rVV10 predicts that Ag2Pt5Cu (space group I4/mmm) has a volume of 16.2 Å³ per atom.
HSE06 hybrid DFT predicts that rhombohedral ordered Si0.3Ge0.7 (space group R3m) (biaxial ε∥ = -2%, (0001) plane) has a volume of 21.3 Å³ per atom.
DFT (PBEsol) gives In2CuO4 (space group I4/mmm) a volume of 11.4 Å³ per atom.
MS-PBEl gives tetragonal HfWCu (space group P4/nmm) a volume of 16.0 Å³ per atom.
r2SCAN meta-GGA predicts that tetragonal SrPb2Bi (space group P4/mmm) (biaxial ε∥ = -1.6%, (110) plane) has a volume of 31.3 Å³ per atom.
HSE06 hybrid DFT predicts that tetragonal Fe3Co4Ge (space group P4/mmm) (pressure: 8 GPa) has a volume of 11.3 Å³ per atom.
HSE06 hybrid DFT predicts that monoclinic GdSiO (space group C2/m) has a volume of 17.8 Å³ per atom.
HSE06+D3(BJ) predicts that monoclinic PtBr2ClI (space group C2/m) has a volume of 26.0 Å³ per atom.
DFT (PBEsol) predicts that MgAgSeSO6 (space group Cm) has a volume of 14.2 Å³ per atom.
rVV10 predicts that hexagonal WMo2Se2Te4 (space group P-6m2) has a volume of 25.4 Å³ per atom.
HSE12s+SOC gives InAu2Bi (space group Pm) (at 8 GPa) a volume of 21.0 Å³ per atom.
HSE12s gives ScPt2Ag (space group I4/mmm) a volume of 16.5 Å³ per atom.
r²SCAN+rVV10 predicts that Pb3SnS4 (space group C2/m) has a volume of 25.7 Å³ per atom.
SevenNet-0 (machine-learned potential) gives Hg5Se4Te (space group R3m) a volume of 32.0 Å³ per atom.
SevenNet-0+D3(BJ) (machine-learned potential) gives CO2 (space group P42/mnm) (at 4 GPa) a volume of 11.2 Å³ per atom. Experimentally, CO2 (Pa-3) at ambient pressure has a volume of 14.82 Å³/atom (150 K, diffraction).
EAM (force field) predicts that tetragonal Ni2Au (space group I4/mmm) has a volume of 13.0 Å³ per atom.